- tetragonal calcium titanium oxide [I4/mcm]: r²SCAN (remark: has imaginary modes; without LO-TO splitting) top zone-centre optical mode 843 1/cm
- 4H-tin(IV) sulfide: r2SCAN+rVV10 (remark: without LO-TO splitting) top zone-centre optical mode 362 1/cm; vs observed: SnS2 (P-3m1): highest zone-centre phonon = 339 cm⁻¹ (single crystal, room-temperature far-infrared reflectivity)
- plutonium(IV) oxide [Fm-3m]: r²SCAN (remark: without LO-TO splitting) top zone-centre optical mode 461 1/cm; vs observed: highest zone-centre phonon = 478 cm⁻¹ (fluorite, ceramic, 298 K, micro-Raman spectroscopy)
- TiW$_3$ [Fm-3m]: r²SCAN (remark: without LO-TO splitting) top zone-centre optical mode 296 1/cm
- AsBaS$_2$ [P2$_1$/c]: r2SCAN+rVV10 (remark: has imaginary modes; without LO-TO splitting) top zone-centre optical mode 376 1/cm
- cubic spinel zinc indate: r²SCAN (remark: without LO-TO splitting) top zone-centre optical mode 596 1/cm
- carbon oxysulfide [R3m]: r2SCAN+rVV10 (remark: without LO-TO splitting) top zone-centre optical mode 2046 1/cm; vs observed: COS (R3m): highest zone-centre phonon = 2004 cm⁻¹ (film, 65 K, infrared transmission at normal incidence)
- Ca2P2O7 [P21/c]: r²SCAN (remark: without LO-TO splitting) top zone-centre optical mode 1202 1/cm
- CrF$_4$In [C2/c]: r2SCAN+U (remark: without LO-TO splitting) top zone-centre optical mode 602 1/cm
- LiVO(AsO4) [Pnma]: r2SCAN+U (remark: without LO-TO splitting) top zone-centre optical mode 1004 1/cm
- Hf$_2$N$_2$Se [P-3m1]: r²SCAN (remark: without LO-TO splitting) top zone-centre optical mode 599 1/cm
- B$_6$Ba$_3$Ge$_2$O$_{16}$ [P-1]: r²SCAN (remark: without LO-TO splitting) top zone-centre optical mode 1372 1/cm